Computed values

crystal & symmetry & system & experiment & method & remark & calculated smallest direct gap [eV] \\
\hline
Li2La2Ti3O10 & I4/mmm & at 4 GPa & Li2La2Ti3O10 (I4/mmm) at ambient pressure: band gap 3.64 eV (powder) & DFT-PBE & - & 2.221 \\
orthorhombic Ga$_2$AlAs$_3$ & Imm2 & uniaxial strain ε = -0.8% along [010] & - & HSE06@PBE & - & 1.366 \\
cinnabar (HgS) & P3221 & -2.25% biaxial strain in the (10-10) plane, other dimensions held & unstrained HgS (P3221): band gap 2.0 eV & GW (G0W0 from PBE) & - & 1.778 \\
Mg2CdZnO4 & P4/mmm & - & - & WC & - & 2.273 \\
wurtzite AlSb & P63mc & +1% biaxial strain in the (10-10) plane & unstrained AlSb (zincblende, F-43m): smallest direct gap 2.3 eV (295 K, critical point E0, electroreflectance) & DFT-PBEsol & - & 0.961 \\
orthorhombic Al$_2$PAs & Pmn2$_1$ & biaxially strained by +1.6% in the (001) plane & - & GW (G0W0 from PBE) & - & 2.349 \\
tetragonal PZT 50/50 & P4/mmm & - & - & HSEsol & doubtful: the step to a band edge, which was taken from another method's bands, may not hold here & 3.541 \\
Lu2GaScO6 & P-6m2 & +1.5% shear strain between [11-20] and [1-100] & - & DFT-PBE & - & 2.960 \\
WSeTe & - & two-dimensional (2D) nanosheet, strained -2.4% along both in-plane axes & - & HSE06@PBE & - & 1.778 \\
MgSn5O6 & Pm & - & - & HSE06@PBE & - & 1.781 \\
tetragonal Ba$_2$SrTi$_3$O$_9$ & P4mm & - & - & PW91 & - & 2.335 \\
trigonal CdZnSe$_2$ & P3m1 & using the CdZnS$_2$ cell parameters & unstrained CdZnSe2 (alloy, F-43m): band gap 2.1 eV (experimental value quoted from Adachi's 2009 compilation) & DFT-PBEsol & - & 0.933 \\
rhombohedral LaLuAl$_2$O$_6$ & R32 & - & - & WC & - & 4.888 \\
tetragonal STO & P4mm & - & SrTiO3 (perovskite, Pm-3m): smallest direct gap 3.75 eV (ellipsometry) & DFT-PBE & - & 2.393 \\
InGa2AlO6 & R3 & -0.5% biaxial strain in the (0001) plane & - & PBE+D3(BJ) & - & 2.604 \\
hexagonal In$_2$GaAlO$_6$ & P$\bar{6}$m2 & biaxially strained by -0.5% in the (0001) plane & - & HSE06@PBE & - & 3.811 \\